Calculated properties

[PBE] RuCoNi2Si8 [Cmmm]: heat of formation = -0.39 eV/atom
[PBEsol] LiZnSn₂ [No. 164]: lowest zone-center optical phonon frequency (negative if imaginary) = 80.33 1/cm
[WC] TaW [R-3m]: density of states within about 0.2 eV of the Fermi energy = 0.941 states/eV per atom, mean magnitude of the group velocity on the Fermi surface = 5.609 10⁵ m/s
[LDA] ZnGeSe2 [R-3m]: bulk elastic modulus = 77 GPa
[r2SCAN] Ti₂WMoC₄ [No. 12], (001)-plane biaxial strain: +3%: maximum distance from Ti to its first-shell neighbors = 2.224 Å, εzz (z normal to the (001) plane) = -1.440 %
[AM05] ScInAlN₃ [No. 156], applied [11̄00]–[0001] shear of +1.8%: directionally averaged hole effective mass (harmonic mean) = 0.594 m₀
[PBEsol] sigma-nickel pyrophosphate, (001)-plane biaxial strain: -2% (remark: not the ground state): cell volume per atom = 10.0 Å³/atom; vs expt.: unstrained Ni2P2O7 (P21/c): volume = 10.68 Å³/atom (diffraction)
[HSEsol] AgBiO₂ [No. 194]: calculated direct band gap = 2.659 eV
[PBE+D3(BJ)] Ca₂Hg₃Si [No. 166]: heat of formation = -0.29 eV/atom
[PBE] CsBiF₆ (cesium hexafluorobismuthate) [No. 148], (0001)-plane biaxial strain: -1%: E_strain = 0.876 meV/atom, average in-plane stress (σxx + σyy)/2 (tensile > 0) = -0.254 GPa
[optB88-vdW] YScO3 [R-3c], at 6 GPa: calculated band gap Eg = 3.83 eV; vs expt.: YScO3 (amorphous): band gap = 6.0 eV (film)
[PBE] PdPtSe₂S₂, nanosheet, +1.5% uniaxial strain along the shortest lattice vector: E_strain = 1.669 meV/atom, σ2D (uniaxial, tensile positive) = 0.770 N/m
[EAM (force field)] hcp Au [P63/mmc], +1% biaxial strain in the (11-20) plane, other dimensions held: lowest zone-center optical phonon frequency (negative if imaginary) = 53.43 1/cm
[PBEsol] RbO₃Cl [No. 11]: lowest zone-center optical phonon frequency (negative if imaginary) = 39.69 1/cm, average high-frequency dielectric constant = 2.284, polarization-averaged long-wavelength refractive index = 1.511; vs expt.: RbO3Cl (R3m): refractive index = 1.572 (powder, at 589 nm, in the basal plane, grain immersion in white light)
[LDA] α-Ti [P63/mmc]: lattice parameter along the a axis = 2.861 Å, unit-cell edge length c = 4.527 Å, theoretical density = 4.954 g/cm³, average nearest-neighbor distance ⟨dNN⟩ = 2.802 Å; vs expt.: a = 2.95, c = 4.68 Å (hcp, 298 K), density = 4.54 g/cm³ (at STP)
[PBE+D3(BJ)] TiMoSe₂S₂ [No. 187]: heat of formation = -0.95 eV/atom